First-principles data

| Formula | Space group | Case | Method | Remark | Result | measured |
|---|---|---|---|---|---|---|
| ScInSi$_2$O$_7$ | C2 | +3% uniaxial strain along [010] | HSEsol | - | theoretical direct gap E$_g$,dir 4.985 eV | - |
| aluminium antimonide (AlSb) | P4/mmm | - | LAK | doubtful | DOS within ~0.2 eV of E$_F$ 0.410 states/eV per atom | - |
| NaLaRu$_2$O$_6$ | P4/mmm | - | PBE | - | volume 12.2 A^3/atom | - |
| CHf$_2$O$_6$ | C222 | - | PBEsol | - | enthalpy of formation -2.55 eV/atom | - |
| Si$_4$Ge$_3$C | P-43m | +1.5% biaxial strain in the (001) plane | PBE | doubtful: it includes the strain energy of another functional's geometry | strain energy per atom -4.942 meV atom⁻¹ | - |
| chromium orthoniobate (CrNbO$_4$) | I-4m2 | +0.5% biaxial strain in the (110) plane | r2SCAN | - | highest spin moment of any atom 2.854 Bohr magnetons; strain energy per atom 0.319 meV atom⁻¹; mean in-plane normal stress in the tension-positive convention 1.084 GPa | - |
| sodium manganese(III) oxide (NaMnO$_2$) | P-1 | - | PBE+U | - | highest spin moment of any atom 3.779 Bohr magnetons | ordered moment 2.92 μB (for Mn, neutron powder diffraction) |
| MnFe2CoNi8 | P4/mmm | - | MEAM (force field) | - | isotropic shear modulus μ (Hill approximation) 86.73 GPa; Young's modulus (Voigt–Reuss–Hill average) 224.7 GPa; elastic stiffness constant C$_{11}$ 269.3 GPa; elastic stiffness constant C$_{12}$ 137.8 GPa; elastic stiffness constant C$_{13}$ 140.3 GPa; elastic stiffness constant C$_{33}$ 273.4 GPa | - |
| cubic perovskite caesium calcium chloride | Pm-3m | - | PBE | - | volume 32.7 A^3/atom | - |
| HgNiAs | P4/nmm | at 1.5 GPa | PBEsol | - | volume 16.4 A^3/atom | - |
| K2NiF4-type calcium orthosilicate | I4/mmm | -1% biaxial strain in the (110) plane | HSE06@PBE | - | theoretical direct gap E$_g$,dir 7.203 eV | - |
| Lu$_6$AuCd | Pm-3 | at 4 GPa | r2SCAN | - | theoretical VBM–CBM gap 0.00 eV | - |
| InAl2Sb3 | P3m1 | +1% uniaxial strain along [1-100] | PBE0 | - | theoretical VBM–CBM gap 1.68 eV | - |
| WFeB | Fmmm | - | PBEsol | doubtful: it includes the strain energy of another functional's geometry | enthalpy of formation -0.17 eV/atom | - |
| wolframite-type scandium orthotantalate | P2/c | +3% uniaxial strain along [001], other dimensions held | SevenNet-l3i5 (machine-learned potential) | - | strain energy per atom 9.523 meV atom⁻¹; uniaxial stress (tension positive) 8.401 GPa | - |
| NiAs-type niobium(II) sulfide | P6$_3$/mmc | +3% biaxial strain in the (0001) plane, other dimensions held | PBEsol | - | lowest Γ-point phonon frequency excluding acoustic modes (imaginary reported as negative) 141.8 cm-1 | - |